First-principles data

Compound & Space group & measured & Theory & Calculated E$_{gap}$ [eV] \\
\hline
trigonal BaCd$_2$P$_2$ & P$\bar{3}$m1 & band gap 1.46 eV (powder, photoluminescence) & HSE06 & 1.54 \\